Calculated properties

compound  space group  system  functional  volume [Å³ per atom]  experiment
InGaTe  P3m1  +2% uniaxial strain along [0001]  DFT-LDA  25.8  -
Al4GaN5  Immm  -2.4% biaxial strain in the (001) plane  r2SCAN+D4  8.1  -
Ga4AlAs2P3  Imm2  -  DFT-LDA  20.7  -
SrPb4Se4S  Immm  -  r2SCAN+rVV10+SOC  28.6  -
AlSb  F-43m  -1.5% biaxial strain in the (110) plane  AM05  28.7  unstrained AlSb (F-43m): volume 28.86 Å³/atom (diffraction)
Ca2SCl2  R-3m  -  rev-vdW-DF2  25.6  -
MgTiPd2  Fm-3m  -  r²SCAN  15.6  -
Ba4MgIn  P4/mmm  -  HISS  49.8  -
YW2B6  P6/mmm  -  GGA-PBEsol  9.4  -
MnNiCu2  I4/mmm  -  GGA-PBEsol  11.4  -
β-PtO2  Pnnm  -3% uniaxial strain along [001]  r²SCAN  10.7  -
YAgSe2  C2/m  +0.5% biaxial strain in the (010) plane  DFT-LDA  24.4  -
La2Y2Pt2O  I4/mmm  -  GGA-PBEsol  22.5  -
BaCaSe2  P63/mmc  -  r²SCAN  30.9  -
double perovskite Ba2ZnWO6  -  -  PET-OMAD-S (machine-learned potential)  13.3  volume 13.37 Å³/atom (diffraction)
Zr3S3Se2Te  P3m1  -  DFT-LDA  23.1  -
HfAu6Ga  P4/mmm  -  GGA-PBEsol  17.4  -
beta-cristobalite SiO2  I-42d  -1% uniaxial strain along [110]  GGA-PBEsol  15.2  unstrained SiO2 (P3221): volume 12.56 Å³/atom (298 K, diffraction)
RbAuC2  P4/mmm  -3% uniaxial strain along [001]  r²SCAN  25.4  -
Ga4BAs5  R3m  +0.5% uniaxial strain along [11-20]  PBE0  21.1  -
RbCN  Pmmn  -  vdW-DF-cx  25.8  -
ZrMo4VN6  R3  -  r2SCAN+SOC  10.1  -
WC-type TaN  -  -  GGA-PBEsol  10.6  volume 10.78 Å³/atom (diffraction)
CrB4  Immm  -0.8% uniaxial strain along [100]  r²SCAN  7.3  unstrained CrB4 (Immm): volume 7.45 Å³/atom (diffraction)